We ran SG4 on a (101)-oriented tetragonal Zr$_4$CoPd surface [P4/mcc, #124] (4.1 Å slab) and found that its vacuum work function is 3.5 eV.
We ran HSE06 on Mg replacing Ni in 2H-barium nickel trioxide [P6$_3$/mmc, #194] (1/6 substitution) and found that its calculated largest spacing between adjacent energy levels near the Fermi level is 2.291 eV, its calculated gap between the highest occupied and lowest unoccupied levels is 0.446 eV, its total spin moment per cell is 2 μ_B and its maximum local spin moment is 0.257 μ_B.
When a neutral Cu-on-Pt antisite defect in tetragonal PtPd$_6$Cu [P4/mmm, #123] (simulation box of 32 atoms) is calculated with HSE12, the electronic density of states near the Fermi level (within about 0.4 eV) is 0.728 states/eV per atom.
When cubic MnFeAl$_2$ [Fm$\bar{3}$m, #225] is calculated with WC, the net magnetization is 0.6 μB/atom. Experimentally, MnFeAl2 (alloy, Pm-3m) has a saturation moment per atom of 0.4725 μB (5 K, vibrating sample magnetometry).
We ran LDA on Si2GeSn [P3m1] and found that its calculated gap between the highest occupied and lowest unoccupied levels is 0.000 eV.
When a neutral vacant Ga site in tetragonal TiNb$_2$Ga$_4$ [I4/mmm, #139] (simulation box of 28 atoms) is calculated with r²SCAN, the electronic density of states near the Fermi level (within about 0.4 eV) is 0.492 states/eV per atom.
We ran r²SCAN+rVV10 on NiAgCu2Al6 [P3m1] and found that its ΔH$_f$ is -0.2 eV atom⁻¹.
When a (010)-oriented monoclinic CuAl$_2$Se$_3$I surface [Cm, #8] (7.8 Å slab) is calculated with PBEsol, the conduction band minimum below the vacuum level is 4.3 eV.
When a (100)-oriented tetragonal CaAg$_2$Zn$_2$ surface [I4/mmm, #139] (4.2 Å slab) is calculated with r²SCAN+D3(BJ), the vacuum work function is 3.7 eV.
We ran HSE03 on a neutral Ir-on-Al antisite (next to 3 Ir) in IrAg2CuAl4 [P3m1] (32-atom cell) and found that its electronic density of states near the Fermi level (within about 0.4 eV) is 0.255 states/eV per atom.
When Li replacing Cu in orthorhombic Ag$_5$Cu [Amm2, #38] (1/6 substitution) is calculated with MACE-MPA-0 (machine-learned potential), the substitution energy is -0.9 eV.
When Zr substituting for Pt (site 1 of 3) in PtS [P42/m] (1 in 16) is calculated with r²SCAN, the a-axis length is 6.491 Å, the lattice parameter c is 6.631 Å, the mean dopant–neighbour distance over the 4 closest atoms is 2.565 Å and the lattice volume change on a per-atom basis is 1.494 %.
When the (100) surface of SrLaNiO4 [I4mm] (7.6 Å film) is calculated with r²SCAN, the electronic density of states near the Fermi level (within about 0.2 eV) is 0.117 states/eV per atom, the spin polarization near E$_F$ is 92.50 % and the maximum local spin moment is 1.164 μ_B.
When tetragonal Ba$_2$Zn$_3$In$_4$Sn [P$\bar{4}$m2, #115] is calculated with r²SCAN, the electronic density of states near the Fermi level (within about 0.4 eV) is 0.370 states/eV per atom.
When the (11-20) surface of CsErS2 [R-3m] (8.1 Å film) is calculated with PBEsol (remark: doubtful: the run may have ended in a false, metastable or unconverged electronic or spin state), the conduction band minimum below the vacuum level is 4.1 eV.
When rhombohedral Au$_2$InSn [R3m, #160] is calculated with PBEsol, the bulk modulus B$_0$ is 73 GPa.